Formula & Symmetry & expt. & Functional & Remark & Result \\
\hline
Rb$_2$HfBrCl$_5$ & I4mm & - & r2SCAN+rVV10 & - & maximum phonon wavenumber 334 cm-1; maximum ω$_{LO}$(Γ) 334 cm-1; average phonon wavenumber 129 cm-1; Debye temperature θ$_D$ from the average phonon frequency 248 K; largest phonon band gap 71 cm-1; zero-point vibrational energy 24.1 meV atom⁻¹ \\
tetragonal BaNi$_2$As$_2$ & - & BaNi2As2 (C2/m): Debye temperature = 211 K & DFT (r2SCAN) & - & maximum phonon wavenumber 244 cm-1; average phonon wavenumber 142 cm-1; Debye temperature θ$_D$ from the average phonon frequency 272 K; largest phonon band gap 0 cm-1; zero-point vibrational energy 26.4 meV atom⁻¹; mass-specific isochoric heat capacity at 298 K 0.294 J/(g K) \\
Cu2WS4 & P-42m & - & r2SCAN+rVV10 & - & maximum phonon wavenumber 460 cm-1; average phonon wavenumber 225 cm-1; Debye temperature θ$_D$ from the average phonon frequency 431 K; largest phonon band gap 138 cm-1; zero-point vibrational energy 41.8 meV atom⁻¹; mass-specific isochoric heat capacity at 298 K 0.352 J/(g K) \\
Ca$_6$FeN$_5$ & P6$_3$/mcm & - & DFT (r2SCAN) & - & maximum phonon wavenumber 737 cm-1; average phonon wavenumber 287 cm-1; Debye temperature θ$_D$ from the average phonon frequency 551 K; largest phonon band gap 93 cm-1; zero-point vibrational energy 53.5 meV atom⁻¹; mass-specific isochoric heat capacity at 298 K 0.684 J/(g K) \\
Cs$_2$La$_2$CeS$_6$ & C2/m & - & r2SCAN+rVV10 & - & maximum phonon wavenumber 292 cm-1; maximum ω$_{LO}$(Γ) 292 cm-1; average phonon wavenumber 151 cm-1; Debye temperature θ$_D$ from the average phonon frequency 289 K; largest phonon band gap 28 cm-1; zero-point vibrational energy 28.0 meV atom⁻¹ \\
BaPr$_2$ZnO$_5$ & I4/mcm & - & DFT (r2SCAN) & - & maximum phonon wavenumber 668 cm-1; maximum ω$_{LO}$(Γ) 650 cm-1; average phonon wavenumber 258 cm-1; Debye temperature θ$_D$ from the average phonon frequency 495 K; largest phonon band gap 55 cm-1; zero-point vibrational energy 48.0 meV atom⁻¹ \\
Ba$_2$CoNbO$_6$ & I4/mmm & - & r2SCAN+U & - & maximum phonon wavenumber 769 cm-1; average phonon wavenumber 298 cm-1; Debye temperature θ$_D$ from the average phonon frequency 571 K; largest phonon band gap 104 cm-1; zero-point vibrational energy 55.3 meV atom⁻¹; mass-specific isochoric heat capacity at 298 K 0.393 J/(g K) \\
Ba4Mn3HfO12 & R-3m & - & r2SCAN+U & - & maximum phonon wavenumber 797 cm-1; average phonon wavenumber 328 cm-1; Debye temperature θ$_D$ from the average phonon frequency 630 K; largest phonon band gap 38 cm-1; zero-point vibrational energy 61.1 meV atom⁻¹; mass-specific isochoric heat capacity at 298 K 0.363 J/(g K) \\
epsilon-silver vanadium oxide & - & - & DFT (r2SCAN) & - & maximum phonon wavenumber 1027 cm-1; average phonon wavenumber 370 cm-1; Debye temperature θ$_D$ from the average phonon frequency 709 K; largest phonon band gap 47 cm-1; zero-point vibrational energy 68.8 meV atom⁻¹; mass-specific isochoric heat capacity at 298 K 0.536 J/(g K) \\
Mg2MnO4 & P4122 & - & r2SCAN+U & - & maximum phonon wavenumber 742 cm-1; maximum ω$_{LO}$(Γ) 739 cm-1; average phonon wavenumber 424 cm-1; Debye temperature θ$_D$ from the average phonon frequency 814 K; largest phonon band gap 0 cm-1; zero-point vibrational energy 78.9 meV atom⁻¹ \\
Zr(PO$_4$)F & C2/c & - & DFT (r2SCAN) & - & maximum phonon wavenumber 1211 cm-1; maximum ω$_{LO}$(Γ) 1210 cm-1; average phonon wavenumber 456 cm-1; Debye temperature θ$_D$ from the average phonon frequency 875 K; largest phonon band gap 331 cm-1; zero-point vibrational energy 84.8 meV atom⁻¹ \\
ordered MgTe$_{0.75}$S$_{0.25}$ & Pmn2$_1$ & - & r2SCAN+rVV10 & - & maximum phonon wavenumber 357 cm-1; maximum ω$_{LO}$(Γ) 357 cm-1; average phonon wavenumber 180 cm-1; Debye temperature θ$_D$ from the average phonon frequency 346 K; largest phonon band gap 50 cm-1; zero-point vibrational energy 33.6 meV atom⁻¹ \\
B$_6$C & R$\bar{3}$m & - & DFT (r2SCAN) & may be too low, without LO-TO splitting & maximum phonon wavenumber 1220 cm-1 \\
Cu$_3$MnSe$_4$ & I$\bar{4}$2m & - & DFT (r2SCAN) & - & maximum phonon wavenumber 248 cm-1; average phonon wavenumber 144 cm-1; Debye temperature θ$_D$ from the average phonon frequency 276 K; largest phonon band gap 30 cm-1; zero-point vibrational energy 26.8 meV atom⁻¹; mass-specific isochoric heat capacity at 298 K 0.338 J/(g K) \\
Sr2YSbO6 & P21/c & - & DFT (r2SCAN) & - & maximum phonon wavenumber 743 cm-1; average phonon wavenumber 312 cm-1; Debye temperature θ$_D$ from the average phonon frequency 599 K; largest phonon band gap 74 cm-1; zero-point vibrational energy 58.1 meV atom⁻¹; mass-specific isochoric heat capacity at 298 K 0.417 J/(g K) \\
Ba$_2$ZrSnO$_6$ & Fm$\bar{3}$m & - & DFT (r2SCAN) & - & maximum phonon wavenumber 776 cm-1; average phonon wavenumber 295 cm-1; Debye temperature θ$_D$ from the average phonon frequency 565 K; largest phonon band gap 109 cm-1; zero-point vibrational energy 54.8 meV atom⁻¹; mass-specific isochoric heat capacity at 298 K 0.354 J/(g K) \\
Sr$_2$LaMoO$_6$ & P2$_1$/c & - & r2SCAN+U & - & maximum phonon wavenumber 743 cm-1; average phonon wavenumber 280 cm-1; Debye temperature θ$_D$ from the average phonon frequency 537 K; largest phonon band gap 108 cm-1; zero-point vibrational energy 52.1 meV atom⁻¹; mass-specific isochoric heat capacity at 298 K 0.412 J/(g K) \\
SbSiTe₃ & R3̄, No. 148 & - & r2SCAN+rVV10 & - & maximum phonon wavenumber 498 cm-1; average phonon wavenumber 139 cm-1; Debye temperature θ$_D$ from the average phonon frequency 266 K; largest phonon band gap 144 cm-1; zero-point vibrational energy 25.8 meV atom⁻¹; mass-specific isochoric heat capacity at 298 K 0.221 J/(g K) \\
Ba2TiSnO6 & Fm-3m & - & DFT (r2SCAN) & - & maximum phonon wavenumber 755 cm-1; average phonon wavenumber 305 cm-1; Debye temperature θ$_D$ from the average phonon frequency 585 K; largest phonon band gap 134 cm-1; zero-point vibrational energy 56.7 meV atom⁻¹; mass-specific isochoric heat capacity at 298 K 0.379 J/(g K) \\
CuZn(SO$_4$)$_2$ & P2$_1$/c & - & DFT (r2SCAN) & - & maximum phonon wavenumber 1256 cm-1; maximum ω$_{LO}$(Γ) 1255 cm-1; average phonon wavenumber 492 cm-1; Debye temperature θ$_D$ from the average phonon frequency 944 K; largest phonon band gap 239 cm-1; zero-point vibrational energy 91.5 meV atom⁻¹ \\
BaInIO$_6$ & P312 & - & DFT (r2SCAN) & - & maximum phonon wavenumber 712 cm-1; maximum ω$_{LO}$(Γ) 712 cm-1; average phonon wavenumber 354 cm-1; Debye temperature θ$_D$ from the average phonon frequency 680 K; largest phonon band gap 61 cm-1; zero-point vibrational energy 65.9 meV atom⁻¹ \\
manganese silicon telluride (Mn$_3$Si$_2$Te$_6$) & P$\bar{3}$1c & Debye temperature = 159 K (trigonal, single crystal, calorimetric, heat-pulse relaxation calorimetry) & r2SCAN+rVV10 & - & maximum phonon wavenumber 481 cm-1; average phonon wavenumber 147 cm-1; Debye temperature θ$_D$ from the average phonon frequency 282 K; largest phonon band gap 126 cm-1; zero-point vibrational energy 27.4 meV atom⁻¹; mass-specific isochoric heat capacity at 298 K 0.262 J/(g K) \\
C$_6$H$_7$NS & Pc & - & r2SCAN+rVV10 & - & maximum phonon wavenumber 3174 cm-1; average phonon wavenumber 1173 cm-1; Debye temperature θ$_D$ from the average phonon frequency 2251 K; largest phonon band gap 923 cm-1; zero-point vibrational energy 218.2 meV atom⁻¹; mass-specific isochoric heat capacity at 298 K 1.05 J/(g K) \\
SRO (SrRuO$_3$) & P6$_3$mc & - & DFT (r2SCAN) & has imaginary modes; may be too low, without LO-TO splitting & maximum phonon wavenumber 715 cm-1 \\